Task: estimate the PET-MAD-S 1.6 (machine-learned potential) result for Sn₂Si₃CGe₄ (#160).
Answer: elastic constant C44 32.07 GPa, Poisson's ratio (Hill average) 0.308, Vickers hardness (empirical estimate) 4.724 GPa, longitudinal speed of sound in a polycrystal 4.863 km/s, transverse speed of sound in a polycrystal 2.563 km/s and elastic Debye temperature 305.6 K

Q: What does PBE give for B2 PdAl (#221)?
A: The elastic constant C44 is 80.53 GPa, the Poisson's ratio (Hill average) is 0.352, the longitudinal speed of sound in a polycrystal is 5.417 km/s, the transverse speed of sound in a polycrystal is 2.589 km/s and the elastic Debye temperature is 354.6 K.

Q: What does rev-vdW-DF2 give for tin germanide (SnGe) (#186)?
A: The elastic constant C44 is 22.16 GPa, the Poisson's ratio (Hill average) is 0.242, the Vickers hardness (empirical estimate) is 4.132 GPa, the longitudinal speed of sound in a polycrystal is 3.909 km/s, the transverse speed of sound in a polycrystal is 2.282 km/s and the elastic Debye temperature is 241.9 K.

Task: estimate the SevenNet-l3i5 (machine-learned potential) result for RuCo₅Cu intermetallic (#187).
Answer: elastic constant C44 67.58 GPa, Poisson's ratio (Hill average) 0.339, longitudinal speed of sound in a polycrystal 5.596 km/s, transverse speed of sound in a polycrystal 2.763 km/s and elastic Debye temperature 407.2 K

Task: estimate the PET-OMat-S (machine-learned potential) result for PdNi₂ intermetallic (#164).
Answer: elastic constant C44 70.96 GPa

Q: What does PET-OMAD-S (machine-learned potential) give for Al₃PAs₂ (#119)?
A: The elastic constant C44 is 48.95 GPa, the Poisson's ratio (Hill average) is 0.279, the Vickers hardness (empirical estimate) is 5.634 GPa, the longitudinal speed of sound in a polycrystal is 6.087 km/s, the transverse speed of sound in a polycrystal is 3.369 km/s and the elastic Debye temperature is 398.6 K.

Q: What does PBEsol give for double perovskite Sr₂CuTeO₆?
A: The elastic constant C44 is 40.02 GPa, the largest spin moment on one atom is 0.601 μB, the Poisson's ratio (Hill average) is 0.328, the longitudinal speed of sound in a polycrystal is 5.582 km/s, the transverse speed of sound in a polycrystal is 2.824 km/s and the elastic Debye temperature is 406.5 K.
Experimentally, Sr2CuTeO6 (I4/m) has an ordered moment of 0.69 μB (for Cu, at 1.5 K, by neutron diffraction) and a Debye temperature of 381 K (polycrystal, calorimetric, T^3 term of the heat capacity below 10 K).

Q: What does Stillinger-Weber (force field) give for Zn₂STe (#156)?
A: The elastic constant C44 is 28.08 GPa, the Poisson's ratio (Hill average) is 0.330, the longitudinal speed of sound in a polycrystal is 5.376 km/s, the transverse speed of sound in a polycrystal is 2.708 km/s and the elastic Debye temperature is 312.2 K.

Task: estimate the PBE result for L12 TaIr₃ (#221).
Answer: elastic constant C44 256.6 GPa, Poisson's ratio (Hill average) 0.244, longitudinal speed of sound in a polycrystal 5.373 km/s, transverse speed of sound in a polycrystal 3.125 km/s and elastic Debye temperature 417.7 K

Task: estimate the PBE result for gallium yttrium phosphide (GaYP₂) (#156).
Answer: elastic constant C44 -1.72 GPa

Q: What does revPBE give for HgZnSTe (P3m1)?
A: The elastic constant C44 is 14.55 GPa, the Poisson's ratio (Hill average) is 0.331, the longitudinal speed of sound in a polycrystal is 3.334 km/s, the transverse speed of sound in a polycrystal is 1.676 km/s and the elastic Debye temperature is 181.0 K.

Q: What does PET-MAD-S 1.6 (machine-learned potential) give for wurtzite CdS (#186)?
A: The elastic constant C44 is 12.49 GPa, the Poisson's ratio (Hill average) is 0.387, the longitudinal speed of sound in a polycrystal is 4.142 km/s, the transverse speed of sound in a polycrystal is 1.777 km/s and the elastic Debye temperature is 203.5 K.
When it is measured, the C44 is 14.89 GPa (quoted from Bolef et al.), the Poisson's ratio is 0.38 (hexagonal, 293 K, polycrystal average from single-crystal data), the longitudinal speed of sound is 4.24 km/s (wurtzite), the transverse speed of sound is 1.8 km/s (300 K) and the Debye temperature is 216 K (calorimetric, low-temperature limit, T = 0; Mn impurity present).

Q: What does SevenNet-0 (machine-learned potential) give for RhAg₄ intermetallic (#87)?
A: The elastic constant C44 is 35.94 GPa, the highest zone-centre vibration of the computed cell is 183.4 cm⁻¹, the Poisson's ratio (Hill average) is 0.401, the longitudinal speed of sound in a polycrystal is 3.583 km/s, the transverse speed of sound in a polycrystal is 1.456 km/s and the elastic Debye temperature is 190.0 K.

Q: What does PBE give for face-centered cubic Au?
A: The elastic constant C44 is 38.58 GPa.
Measurements on Au (Fm-3m) find a C44 of 42 GPa (cubic, single crystal, 296.5 K).

Task: estimate the PET-MAD-S 1.6 (machine-learned potential) result for B₅NP₂As₂ (#160).
Answer: elastic constant C44 128.1 GPa

Task: estimate the PET-OMat-S+D3(BJ) (machine-learned potential) result for ScInN2 (R-3m).
Answer: elastic constant C44 86.08 GPa, Poisson's ratio (Hill average) 0.252, longitudinal speed of sound in a polycrystal 6.963 km/s, transverse speed of sound in a polycrystal 4.012 km/s and elastic Debye temperature 580.0 K